Computed values

[DD-RSH-CAM] Be3N2 (P63/mmc): calculated Eg (direct) = 7.182 eV [measured: Be3N2 (Ia-3): band gap 3.8 eV (film, ellipsometry)]
[HSE06 hybrid DFT] Al4PAs3 (R3m, no. 160), under 2 GPa: calculated Eg (direct) = 2.980 eV
[revTPSS] CuNi4Sc (F-43m, no. 216): average DOS within approximately ±0.2 eV of the Fermi level = 1.038 states/eV per atom
[DFT-LDA] SnWTiHf (P4mm, no. 99): average DOS within approximately ±0.2 eV of the Fermi level = 0.560 states/eV per atom, avg. Fermi velocity vF = 3.372 10⁵ m/s
[r2SCAN meta-GGA] TiW2Se4Te2 (P3m1, no. 156): average DOS within approximately ±0.2 eV of the Fermi level = 0.294 states/eV per atom
[r2SCAN meta-GGA] Fe5S4 (I4/m, no. 87): ρ_calc = 4.984 g/cm3, average nearest-neighbor distance ⟨dNN⟩ = 2.409 Å, cell length a = 8.794 Å, c-axis length = 3.511 Å, average distance from the Fe site to its first coordination shell = 2.503 Å
[DFT (PBEsol)] SiSn (R-3m, no. 166): average DOS within approximately ±0.2 eV of the Fermi level = 0.244 states/eV per atom
[DFT (PBEsol)] PbRu (Pm-3m, no. 221) (remark: without LO-TO splitting): highest optical phonon frequency at Γ = 142 cm-1
[r2SCAN meta-GGA] Pt4S3Se3Te2 (P3m1) (remark: doubtful: it includes the strain energy of another functional's geometry): formation energy = -0.40 eV/atom
[DFT (PBEsol)] Li2ClI (I-42d), +3% biaxial strain in the (001) plane, other dimensions held: static dielectric constant κ = 5.5
[revTPSS] ZrSiC2 (P3m1): formation energy = -0.08 eV/atom
[HSE06 hybrid DFT] Ca2Mg2Se3S (Amm2): calculated band gap Eg = 3.31 eV
[DSH] CaAu2F8 (C2/m): calculated band gap Eg = 7.12 eV
[PBEsol+D3(BJ)] silver aluminium diselenide (P-4m2, no. 115): formation energy = -0.45 eV/atom
[r2SCAN meta-GGA] TlNaTeSe4 (Cm, no. 8): ρ_calc = 5.503 g/cm3, average nearest-neighbor distance ⟨dNN⟩ = 2.689 Å, cell length a = 10.38 Å, lattice constant b = 8.325 Å, c-axis length = 5.190 Å, β (conventional cell) = 115.5 degrees
[LAK] MgTaNi2 (P4/mmm): calculated band gap Eg = 0.00 eV
[PET-OMat-S (machine-learned potential)] ScInGeAl (P-1, no. 2): average volume per atom = 19.6 Å3/atom
[PET-OMat-S (machine-learned potential)] Ca2BaBr6 (P-31m, no. 162), +1.2% strain applied along the [0001] axis: strain energy = 0.202 meV atom⁻¹, applied uniaxial stress (σ > 0 for tension) = 0.143 GPa
[PET-OMAD-S (machine-learned potential)] GaPdSrBa (R3m, no. 160), under 6 GPa (remark: without LO-TO splitting): highest optical phonon frequency at Γ = 189 cm-1
[MACE-MPA-0+D3(BJ) (machine-learned potential)] Mg2AsPSe6 (R3): average volume per atom = 24.2 Å3/atom
[HISS+SOC] GaMo4Ge (P4/mmm, no. 123): average DOS within approximately ±0.2 eV of the Fermi level = 0.554 states/eV per atom
[r²SCAN+rVV10] 1T-hafnium(IV) sulfide: calculated Eg (direct) = 2.223 eV
[PET-OMat-S (machine-learned potential)] RuTaAs (F-43m, no. 216): compression modulus = 179 GPa
[DFT (PBEsol)] InAgPdCo (Pmmm, no. 47) (remark: doubtful: it relaxed to a cell whose proportions differ from the given one's by over 8%): lowest zone-centre optic mode frequency (negative when imaginary) = 81.55 cm-1
[HSEsol] CaSrO2 (I4_1/amd, no. 141), +3% strain applied along the [110] axis: calculated band gap Eg = 4.84 eV
[PET-OMat-S (machine-learned potential)] δ-WN (P-6m2), +0.75% shear strain between [0001] and [1-100]: strain energy = -0.010 meV atom⁻¹, shearing stress = 0.489 GPa
[optB88-vdW] AlLuBr4Cl2 (C2, no. 5) (remark: doubtful): harmonic mean of the directional hole effective masses = 1.631 m_e
[DFT (PBEsol)] barium lithium orthosilicate (I-42m, no. 121): lowest zone-centre optic mode frequency (negative when imaginary) = 135.2 cm-1, ⟨ε∞⟩ = 3.235, n_avg (long-wavelength limit, mean over directions) = 1.798, birefringence (ne − no) = 0.023
[EAM (force field)] PdAl2 (Fm-3m): lowest zone-centre optic mode frequency (negative when imaginary) = 206.1 cm-1
[r2SCAN meta-GGA] Sn2Al2Se3S (Fmm2, no. 42), -4.5% strain applied along the [010] axis: average volume per atom = 25.3 Å3/atom
[HSE06 hybrid DFT] PbMgLi2Se4 (I-4, no. 82): lowest zone-centre optic mode frequency (negative when imaginary) = 65.29 cm-1
[r2SCAN meta-GGA] Zn4S3Te (P-4m2, no. 115): average volume per atom = 21.6 Å3/atom